Simulation summary

Calculations on Ca2PtRhO6 (P21/c) with DFT-r2SCAN yield a crystal density of 6.90 g/cm3, an E_compound − E_competing phases of 41 meV atom⁻¹ and a cohesive energy of 5.05 eV/atom. With r²SCANh, we obtain for UV2O6 (P-31m) a net spin moment of 0.44 μB/atom. Calculations on Mg2Zr2Ti (I4/mmm) with DFT-r2SCAN yield an E_f of -0.01 eV/atom. With r²SCAN+rVV10, we obtain for CuCrAs2Se6 (C2) an E_f of -0.23 eV/atom. With DFT-r2SCAN, we obtain for a (110) slab of Tb5Zn4In (P4/mmm) a specific surface energy of 1.10 J m⁻². With the study of adsorption in HSE06 (starting from r²SCAN's structures), we obtain for a (211) slab of YMoB4 (Pbam) a DFT-HSE06 adsorption energy of atomic oxygen of -2.36 eV, a DFT-HSE06 adsorption energy of atomic sulfur of -2.76 eV and a difference in adsorption energies (O minus S) at the HSE06 level of 0.40 eV. Calculations on MgAl2S4 (R-3m) with DFT-r2SCAN yield a crystal density of 2.32 g/cm3, an E_compound − E_competing phases of 29 meV atom⁻¹ and a cohesive energy of 4.33 eV/atom. Calculations on LaCo2Ge2 (I4/mmm) (double counting: fixed, kelvin: 600) with r²SCAN+DMFT at 600 K with a fixed double counting, paramagnetic yield an energy gap from paramagnetic DMFT of 0.0 eV. Calculations on the (131) surface of VCr2C2 (Cmcm) with DFT-r2SCAN yield a work function of 4.30 eV. Calculations on Zr15GeO32 (P1) with DFT-PBEsol yield a mean atomic volume of 11.0 Å^3/atom. Calculations on Sc3As2Se (Immm) with DFT-PBEsol yield a net spin moment of 0.00 μB/atom. Calculations on Tl2Nb3Se6 (P-62m) with DFT-r2SCAN yield an elastic shear modulus of 30 GPa and a modulus of elasticity in tension of 77 GPa. Calculations on SrAg2Se2 (P-3m1) with DFT-r2SCAN yield an E_f of -1.03 eV/atom. With DFT-r2SCAN, we obtain for BaRh2Si2 (P21/c) a crystal density of 6.48 g/cm3, an E_compound − E_competing phases of -108 meV atom⁻¹, a cohesive energy of 5.40 eV/atom and a DOS at E_F of 0.32 per eV per atom. With DFT-r2SCAN, we obtain for the (010) surface of Sn8Ge15ReO48 (P1) a specific surface energy of 0.87 J m⁻². Measurements on Ca2Mn3O8 (C2/m) find an ordered moment of 2.5 μB (for Mn, 4 K, neutron powder diffraction). With r²SCAN+U, we obtain for Ca2Mn3O8 (C2/m) (remark: the magnetic order is undecided) a largest site-resolved magnetic moment of 2.64 μB, a magnetic polarization J of 0.70 T and a min(E_non-FM) − E_FM of 0.0 meV per magnetic atom. Calculations on the (100) surface of BaPt2Al (Pmmn) with the study of adsorption in the RPA (on RPBE's orbitals and structures) yield an energy of on-top CO relative to the most favourable alternative site in the random-phase approximation of 0.08 eV and a ΔE_RPA (top − best non-top site) for H adsorption of 0.02 eV. With HSE06 with spin-orbit coupling, we obtain for K2AuSb (Cmcm) a theoretical band gap E_g of 1.38 eV. Calculations on CsCl-type ZrPd with DFT-r2SCAN yield a crystal density of 8.82 g/cm3, an E_compound − E_competing phases of 103 meV atom⁻¹, a cohesive energy of 5.47 eV/atom and a DOS at E_F of 1.08 per eV per atom. With band alignment in G0W0 (on r²SCAN's bands), we obtain for the (11-20) surface of CsSbF6 (R-3) an E_vac − E_VBM at the G0W0 level of 12.87 eV and a depth of the G0W0 conduction band minimum below the vacuum level at the most stable surface of 2.37 eV. With DFT-r2SCAN, we obtain for a (101) slab of Mg6Pt (Cmcm) a specific surface energy of 0.93 J m⁻². Calculations on a (111) slab of Ca8BiTa11O38 (P2) with DFT-r2SCAN (remark: may be polar) yield a specific surface energy of 1.05 J m⁻². With r²SCAN+U, we obtain for GeV3O9 (P-1) a mean atomic volume of 13.5 Å^3/atom. With DFT-r2SCAN, we obtain for the (112) surface of Co3Be5 (Cmmm) (no spin) a specific surface energy of 3.12 J m⁻².